Crystal & Space group & System & Functional & Remark & Result & experiment \\
\hline
Ta2WGe2 & P4/mbm, No. 127 & -1.5% biaxial strain in the (001) plane & HSE & - & electronic density of states near the Fermi level (within about 0.2 eV) 0.393 states/eV per atom & - \\
L12 Pt3Ag & Pm-3m & +1% uniaxial strain along [110] & r²SCAN & doubtful & electronic density of states near the Fermi level (within about 0.2 eV) 0.891 states/eV per atom & - \\
Ni3PdPt4Pb4 & I4mm, No. 107 & +3% biaxial strain in the (100) plane & GGA-PBEsol & - & electronic density of states near the Fermi level (within about 0.4 eV) 0.767 states/eV per atom; E_strain 5.937 meV atom⁻¹; average in-plane stress (tensile positive) 1.703 GPa & - \\
YPo & Fm-3m, No. 225 & - & PET-MAD-S 1.6 (machine-learned potential) & - & volume 31.7 Å3/atom & volume 30.53 Å³/atom (diffraction) \\
SiSn & P4_122, No. 91 & - & HSE & - & calculated energy gap 0.52 eV & - \\
zinc metagermanate (ZnGeO3) & R32, No. 155 & on the lattice of NiGeO3 & SevenNet-l3i5 (machine-learned potential) & - & G_VRH 69.04 GPa; Hill-averaged Young's modulus 187.0 GPa; C11 324.3 GPa; C12 202.4 GPa; C13 134.3 GPa; C33 339.1 GPa & - \\
Ta2Pt & I4/mcm & - & HSE & doubtful: it includes the strain energy of another functional's geometry & enthalpy of formation -0.54 eV per atom & - \\
Pt2Ru2GeSi3 & Pm, No. 6 & - & r²SCAN & - & average Ru-site bond length (10 nearest neighbors) 2.666 Å & - \\